Calculated properties

Crystal & Space group & Case & Functional & Calculated energy gap [eV] & expt. \\
\hline
NaNbO3 & Pnma & - & GLLB-SC & 4.5 & NaNbO3 (Pbcm): band gap = 3.78 eV (295 K, spectroscopic ellipsometry) \\
MgGe2ZnO4 & P3m1 & on the lattice of MgCd2ZnO4 & DFT-PBE & 1.0 & - \\
D023 ZrAl3 & No. 139 & biaxial ε_∥ = +2%, (001) plane & DFT-PBEsol & 0.0 & unstrained ZrAl3 (tetragonal, I4/mmm): band gap = 0 eV (a metal, no gap) \\
ZnGeSi2O7 & No. 5 & in the ZnSnSi2O7 lattice & DFT (LDA) & 2.6 & - \\
Bi2Sb4Se6Te3 & - & sheet & DFT (LDA) & 0.6 & - \\
In3AlP2As2 & No. 8 & - & DFT-PBEsol & 0.6 & - \\
ZrSeTe & No. 160 & in the MoSeTe lattice & hybrid DFT (HSE06) & 0.0 & - \\
InAlPSb & No. 160 & biaxial ε_∥ = +1.2%, (0001) plane & DFT-PBE & 0.0 & - \\
Bi2Te3 & - & 2D sheet & hybrid DFT (HSE06) & 1.4 & - \\
BiSbSeTe2 & No. 8 & biaxial ε_∥ = +1.5%, (001) plane & DFT (r2SCAN) & 0.2 & - \\
BaSrGa4Te8 & No. 5 & uniaxially strained by +0.75% along [001] & HSE06@PBE & 0.7 & - \\
CaIn2Si2 & No. 99 & (001) biaxial strain, ε_∥ = +2%, ε_⊥ = 0 & rSCAN & 0.0 & - \\
2H-WSe2 & - & (0001) biaxial strain, ε_∥ = +3%, ε_⊥ = 0 & DFT (LDA) & 0.8 & unstrained WSe2 (layer-type, P63/mmc): band gap = 1.2 eV \\
Li2TaNbO6 & No. 146 & biaxial ε_∥ = -2%, (0001) plane & HSE06@PBE & 5.5 & - \\
Sc2InAl2N5 & No. 166 & biaxial ε_∥ = +4.5%, (0001) plane & DFT-PBEsol & 0.8 & - \\
SnSiO4 & No. 65 & - & PBEsol+U & 1.7 & - \\